Simulation summary

triclinic FeHO$_{2}$ [P$\bar{1}$], at p = 6 GPa by LDA+U → net magnetic moment 0.00 μB/atom
MgMnO3 [Pm-3m] by DFT (PBE) → net magnetic moment 0.60 μB/atom
cubic CuFe$_{3}$Zn$_{4}$ [Im$\bar{3}$m] by DFT-LDA (remark: not the ground state) → net magnetic moment 0.00 μB/atom
rhombohedral AlO$_{6}$RuSc$_{2}$ [R3] by DFT (PBE) → net magnetic moment 0.10 μB/atom
monoclinic MgMnOS [Cm], uniaxial strain ∥ [100]: +3.6% by B3LYP → net magnetic moment 0.00 μB/atom
tetragonal F$_{4}$FeIn$_{2}$ [I4/mmm] by DFT (PBEsol) → net magnetic moment 0.57 μB/atom
tetragonal Li$_{2}$Se$_{2}$V [P$\bar{4}$m2], P$\bar{4}$m2 ordering, 33% unlike pairs by r2SCAN meta-GGA → net magnetic moment 0.60 μB/atom
orthorhombic MnNbO$_{4}$ [Cmmm] by r2SCAN meta-GGA (remark: not the ground state) → net magnetic moment 0.67 μB/atom
tetragonal AsBaBiMn [I$\bar{4}$m2], same cell size and shape as BaMnSbBi by DFT (PBE) → net magnetic moment 0.00 μB/atom
Cl$_{3}$V, two-dimensional (2D) nanosheet by LDA+U (remark: not the ground state) → net magnetic moment 0.00 μB/atom
2H-BaMnO$_{3}$ [P6$_{3}$/mmc], FM spin arrangement by AM05 → net magnetic moment 0.60 μB/atom
Pb2Cr2Te5 [P-3m1] by r²SCAN+rVV10 → net magnetic moment 0.69 μB/atom
trigonal NbS$_{8}$VW$_{2}$ [P3m1], under biaxial strain of +0.75% in the (0001) plane by PBE+D3(BJ) → net magnetic moment 0.08 μB/atom
trigonal MoS$_{2}$Te$_{2}$V [P3m1], uniaxial strain ∥ [1$\bar{1}$00]: +0.75% by PBE+D3(BJ) → net magnetic moment 0.12 μB/atom
Ca4Al2Mn2O11 [P4/mmm] by r2SCAN meta-GGA (remark: not the ground state) → net magnetic moment 0.32 μB/atom
orthorhombic CoMn$_{2}$Ni [Pmm2] by SCAN → net magnetic moment 2.08 μB/atom
orthorhombic Ga$_{2}$Hg$_{2}$Mn [Fmmm], under biaxial strain of -1.2% in the (001) plane by DFT (PBE) (remark: not the ground state) → net magnetic moment 0.23 μB/atom
orthorhombic O$_{6}$Pb$_{2}$RuZr [Pmm2] by vdW-DF-cx (remark: doubtful: the run may have ended in a false, metastable or unconverged electronic or spin state) → net magnetic moment 0.00 μB/atom
SrFe5P3 [Cmcm] by DFT (PBE) → net magnetic moment 0.58 μB/atom
VNbO4 [Cmmm], +1% biaxial strain in the (001) plane by DFT (PBE) → net magnetic moment 0.31 μB/atom
perovskite RbMnF3 [Pm-3m] by PBEsol0 (remark: not the ground state) → net magnetic moment 1.00 μB/atom
cubic Mn [Im$\bar{3}$m], at p = 9 GPa by SCAN (remark: doubtful) → net magnetic moment 0.85 μB/atom
orthorhombic AgCr$_{4}$NaO$_{8}$ [Pmmn] by PBE+U → net magnetic moment 0.71 μB/atom
rhombohedral Fe$_{3}$O$_{6}$Te [R$\bar{3}$] by DFT (PBEsol) (remark: not the ground state) → net magnetic moment 1.20 μB/atom
FeCo2CSn [P4/mmm] by DFT (PBE) → net magnetic moment 0.52 μB/atom
orthorhombic Nb$_{3}$O$_{8}$V [Cmmm], uniaxial strain ∥ [001]: -1.2% by DFT (PBEsol) → net magnetic moment 0.25 μB/atom
triclinic Ag$_{5}$CrNi$_{4}$O$_{10}$ [P$\bar{1}$] by PBE+U → net magnetic moment 0.45 μB/atom
rock-salt NdS, under biaxial strain of +2% in the (001) plane by DFT (PBE) → net magnetic moment 1.85 μB/atom
hexagonal GePbRu$_{6}$ [P$\bar{6}$m2] by DFT (PBE) → net magnetic moment 0.38 μB/atom
orthorhombic CoK$_{2}$Se$_{2}$ [Ibam], FM spin arrangement by DFT (PBEsol) → net magnetic moment 0.60 μB/atom
orthorhombic AlO$_{6}$Sb$_{2}$Ti [Pmm2], at p = 7.5 GPa by r2SCAN meta-GGA → net magnetic moment 0.08 μB/atom
hexagonal CuFe [P$\bar{6}$m2] by r2SCAN meta-GGA → net magnetic moment 1.40 μB/atom; vs measured: CuFe (alloy, Fm-3m): saturation moment per atom 1.162 μB (0 K, saturation magnetization)